Calculated properties

According to DFT (PBEsol), ScAg2O4 in I41/a has an average volume per atom of 11.3 Å^3/atom.
According to DFT (PBEsol), Ga3Co4Ge in P4/mmm has a calculated band gap Eg of 0.00 eV.
According to r2SCAN meta-GGA, zinc-blende SiGe in F-43m (-3.6% strain applied along the [001] axis) has a calculated band gap Eg of 0.22 eV. Experimentally, Si0.5Ge0.5 (alloy, amorphous) has an optical gap of 1.45 eV (film, hydrogenated a-Si,Ge:H, about 50 at.% Ge, glow discharge, Tauc plot).
At the HSE03 level, hexagonal Gd2O2S (+1.5% isotropic strain within the (11-20) plane) shows a maximum spin magnetic moment on a single atom of 6.849 μB. Experimentally, unstrained Gd2O2S (P-3m1) has an ordered moment of 6.78 μB (powder, for Gd, 1.8 K, magnetisation plateau above 12 T).
At the WC level, Bi2AgF8 in C2/m shows a calculated band gap Eg of 0.00 eV.
According to r2SCAN+rVV10, MnPd3 in P63/mmc has a N(E) within ~0.2 eV of EF of 0.736 states/eV per atom and a maximum spin magnetic moment on a single atom of 4.267 μB. In the lab, MnPd3 (tetragonal, I4/mmm) shows an ordered moment of 4.1 μB (for Mn, 77 K).
At the HSE06 hybrid DFT level, γ-AlTi (+1% strain applied along the [001] axis) shows a calculated band gap Eg of 0.00 eV. As measured, unstrained AlTi (phase not stated) has a band gap of 0 eV (metallic, no gap).
According to HSE06 hybrid DFT, AuSi in P6_3/mmc has an average volume per atom of 17.9 Å^3/atom.
At the r2SCAN+rVV10 level, Ta2O5 in I4/mmm shows an electron effective mass of 0.54 mₑ.
According to DFT (PBEsol), Co17La2 in R-3m has a N(E) within ~0.4 eV of EF of 1.183 states/eV per atom, a spin polarisation in the vicinity of the Fermi level of -64.26 %, a G_VRH of 72.94 GPa, an E_Hill of 191.0 GPa, a single-crystal elastic constant C11 of 267.9 GPa and a single-crystal elastic constant C12 of 126.0 GPa.
At the DFT (PBEsol) level, CdBaPF in P4/nmm shows an average volume per atom of 21.6 Å^3/atom.
At the PET-OMat-S (machine-learned potential) level, Sc5BiSiSe3S2 in Cm (remark: without LO-TO splitting) shows a highest phonon wavenumber at q = 0 (without LO–TO splitting) of 450 1/cm.